Calculated properties

Task: estimate the PBEsol result for ordered Ta0.5Nb0.5W (F-43m) (on the lattice of TaW2Mo) (remark: doubtful).
Answer: electron-phonon resistivity at 300 K 5.0 micro-ohm cm

Q: What does r2SCAN give for hexagonal NiTe?
A: The electron-phonon resistivity at 300 K is 19.4 micro-ohm cm.

In the lab, Zr (P63/mmc) shows a resistivity of 42.9 μΩ cm (298 K).
Task: estimate the r2SCAN result for fcc Zr.
Answer: electron-phonon resistivity at 300 K 34.9 micro-ohm cm

Task: estimate the PBEsol result for CaF2-type Al2Pt.
Answer: electron-phonon resistivity at 300 K 6.8 micro-ohm cm

In the lab, AlNb2C (P63/mmc) at ambient pressure shows a resistivity of 29 μΩ cm (300 K).
Q: What does PBEsol give for AlNb2C MAX phase (P6_3/mmc) (at 6 GPa)?
A: The electron-phonon resistivity at 300 K is 14.1 micro-ohm cm.

Q: What does PBEsol give for ordered Hf0.75Zr0.25N (P-6m2)?
A: The electron-phonon resistivity at 300 K is 14.3 micro-ohm cm.

As measured, Au0.5Pt0.5 (alloy) has a resistivity of 43.5 μΩ cm (quenched single-phase solid solution, approximate maximum near 50% Au).
Task: estimate the PBEsol result for PtAu intermetallic (R-3m).
Answer: electron-phonon resistivity at 300 K 3.9 micro-ohm cm

Task: estimate the PBEsol result for ordered Hf0.5Zr0.5C (P4/mmm).
Answer: electron-phonon resistivity at 300 K 15.8 micro-ohm cm